We ran DFT (PBEsol) on SnSSe (I41md, no. 109) and found that its volume per atom is 24.7 Å³/atom.

We ran DFT (PBE) on CdSn2O3 (C2/m) and found that its volume per atom is 18.7 Å³/atom.

We ran PET-OMat-S (machine-learned potential) on TiSiGe (Fdd2, no. 43) and found that its volume per atom is 15.2 Å³/atom.

We ran DFT (PBE) on CuPt-ordered GaAs0.5Sb0.5 and found that its volume per atom is 27.1 Å³/atom.

We ran PET-OMAD-S (machine-learned potential) on Sn2GeSeTe2 (P3m1, no. 156) and found that its volume per atom is 27.8 Å³/atom.

We ran DFT (PBE) on zinc-blende GaSb and found that its volume per atom is 30.0 Å³/atom.

We ran DFT (PBE) on CdMnO2 (Cm, no. 8) and found that its volume per atom is 15.2 Å³/atom.

When RuCoNi (P3m1, no. 156) is calculated with MACE-MPA-0 (machine-learned potential), the volume per atom is 12.2 Å³/atom.

When NbRu2Al (P4/mmm, no. 123) is calculated with DFT-LDA, the volume per atom is 14.0 Å³/atom. In the lab, NbRu2Al (Fm-3m) shows a volume of 14.43 Å³/atom (diffraction).

We ran DFT (PBE) on ordered Hf0.25Ti0.75 (Imm2, no. 44) and found that its volume per atom is 18.7 Å³/atom.

When MgSn3O4 (P21/m, no. 11) is calculated with WC, the volume per atom is 15.6 Å³/atom.

We ran MACE-MPA-0 (machine-learned potential) on SrCuO2 (Cmcm) and found that its volume per atom is 14.7 Å³/atom.

When TiCo6Si5Ge (P-6m2) is calculated with DFT (PBE), the volume per atom is 12.0 Å³/atom.

We ran DFT (PBEsol) on SbGa2AlP4 (C2, no. 5) and found that its volume per atom is 21.0 Å³/atom.

When corundum-type Ti2O3 (R-3c) is calculated with DFT (PBE), the volume per atom is 10.6 Å³/atom. Measurements on it find a volume of 10.53 Å³/atom (diffraction).

When ordered Na0.5Li0.5VO3 (C2/c, no. 15) is calculated with DFT (PBEsol), the volume per atom is 13.5 Å³/atom. Experiment gives it a volume of 13.27 Å³/atom (diffraction).

We ran DFT (PBE) on ordered Cd0.5Hg0.5BeS2 (P3m1, no. 156) and found that its volume per atom is 20.0 Å³/atom.

We ran DFT (r2SCAN) on rock-salt SnSe and found that its volume per atom is 27.2 Å³/atom. Experimentally, it has a volume of 27.27 Å³/atom (diffraction).

We ran EAM (force field) on Fe4Co3NiAl8 (Pm-3m) and found that its volume per atom is 13.2 Å³/atom.

When ordered Ti3In0.5Ga0.5 (P-6m2, no. 187) is calculated with PET-MAD-S 1.6 (machine-learned potential), the volume per atom is 17.2 Å³/atom.

We ran PET-MAD-S 1.6 (machine-learned potential) on Ga2AlSb3 (P3m1, no. 156) and found that its volume per atom is 29.1 Å³/atom.

We ran non-SCC DFTB (tight binding) on alpha-quartz SiO2 and found that its volume per atom is 12.3 Å³/atom. When SiO2 (P3221) is measured, the volume is 12.58 Å³/atom (298 K, diffraction).

We ran DFT (PBEsol) on KFe2As2 (I4/mmm, no. 139) and found that its volume per atom is 18.9 Å³/atom.

When CoIrNi2Si8 (C2/m, no. 12) is calculated with GFN1-xTB (tight binding) (remark: doubtful: it relaxed to a cell whose proportions differ from the given one's by over 8%), the volume per atom is 15.0 Å³/atom.